Formula & Space group & Case & measured & Theory & Remark & Result \\
\hline
Cd₃Mg₃Se₄Te₂ & P3m1 & - & - & PET-OMAD-S+D3(BJ) (machine-learned potential) & - & E_f -0.70 eV per atom \\
CoRhSr₂Si₂ & P4̄m2 & under biaxial strain of +3.6% in the (001) plane & - & r2SCAN meta-GGA & - & atomic volume 24.7 A^3/atom \\
Pt₃Mo & R3̄m & - & - & MACE-MPA-0 (machine-learned potential) & - & atomic volume 15.6 A^3/atom \\
Pd₄Zr₂HfAs₄ & Pm & - & - & r2SCAN meta-GGA & - & atomic volume 18.2 A^3/atom \\
Mg₃P₂O₈ & Cmce & - & Mg3P2O8 (P21/c): volume = 12.24 Å³/atom (296 K, diffraction) & DFT (PBEsol) & - & atomic volume 9.9 A^3/atom \\
Mn₂Hf₂N & Cmmm & lattice parameters set to Hf₂Ti₂N values & - & HSE06 hybrid DFT & - & total magnetic moment per atom 1.40 μ_B/atom \\
PtCoRhTa & Pmmm & +1% uniaxial strain parallel to [001] & - & DFT (PBEsol) & - & longest center-to-vertex distance in the Ta coordination polyhedron 2.727 Å; average Poisson strain -0.319 % \\
Pt₃Se₄ & C2/m & - & - & r2SCAN meta-GGA & - & atomic volume 20.2 A^3/atom \\
SnCuO₂ & Imma & - & - & HSE06+D3 & not the ground state & atomic volume 17.2 A^3/atom \\
Ba6MoWO12 & R-3 & +1% biaxial strain in the (10-10) plane & - & DFT (PBEsol) & doubtful & electron band mass 1.59 mₑ \\
Zn₂PtPd₃Ca₄ & C2 & - & - & PET-OMat-S (machine-learned potential) & - & polycrystalline shear modulus in the Voigt-Reuss-Hill approximation 26.11 GPa; isotropic Young's modulus in the Voigt–Reuss–Hill (VRH) scheme 68.76 GPa; ν (Hill average) 0.317; polycrystalline longitudinal sound velocity 3.978 km s⁻¹; transverse wave speed cT in a polycrystalline solid 2.061 km s⁻¹; Debye characteristic temperature from elastic data 246.0 K \\
Ca₅P₈ & C2/m & under biaxial strain of +1% in the (001) plane & - & MVS & - & mh* (harmonic average over directions) 0.724 mₑ \\
Ni3CuAl3 & R3m & - & - & DFT (PBEsol) & - & theoretical VBM–CBM gap 0.00 eV \\
BiSr₃O₆ & R3̄ & - & - & DFT (PBEsol) & doubtful: the average over energy may be far from the value at the Fermi level itself, and can even change the other way & density of states within about 0.2 eV of the Fermi energy 1.139 states/eV per atom \\
Nb₂SbO₇F & Cmmm & under biaxial strain of -1.5% in the (001) plane & - & mBJ & - & electron band mass 0.90 mₑ \\
BiSr₂CsO₅ & Immm & - & - & DFT (PBEsol) & - & E_f -2.02 eV per atom \\
RbIrS2 & P63/mmc & - & - & SCAN & - & E_f -0.83 eV per atom \\
Ga6P4SbAs & C222 & - & - & r2SCAN meta-GGA & - & atomic volume 21.9 A^3/atom \\
AuAg₂Pt₃Mg₆Ba₃ & Fmm2 & under biaxial strain of +3% in the (010) plane & - & r2SCAN meta-GGA & - & longest center-to-vertex distance in the Au coordination polyhedron 3.000 Å; relative change in the (010) interplanar spacing -2.697 % \\
PtAgKF₆ & P312 & under biaxial strain of +2% in the (0001) plane & - & r2SCAN meta-GGA & - & median optical excitation energy 7.275 eV; strain energy 2.616 meV per atom; average in-plane stress (σxx + σyy)/2 (tensile > 0) 1.204 GPa \\
Ta₂ZnO₆ & C2 & - & Ta2ZnO6 (Pbcn): volume = 11.32 Å³/atom (diffraction) & r2SCAN meta-GGA & - & atomic volume 12.5 A^3/atom \\
HgBr & I4/mmm & lattice parameters set to HgCl values & - & GW (G₀W₀@HSE06) & - & theoretical Eg (direct) 4.184 eV \\
FeIr3Ga2 & P4/mmm & - & - & r2SCAN meta-GGA & - & density of states within about 0.2 eV of the Fermi energy 0.275 states/eV per atom; DOS spin polarization near EF -38.12 %; maximum site-projected spin moment 3.345 μB \\
NbSc₂SbO₈ & Cmmm & lattice parameters set to Sc₂BiSbO₈ values & - & mTASK & - & electron band mass 0.90 mₑ \\